C18H14N4O2 (P-1): calculated and measured properties

Volume: calculated: r2SCAN+rVV10 8.99 Å³/atom | measured: 9.62 Å³/atom (293 K, diffraction)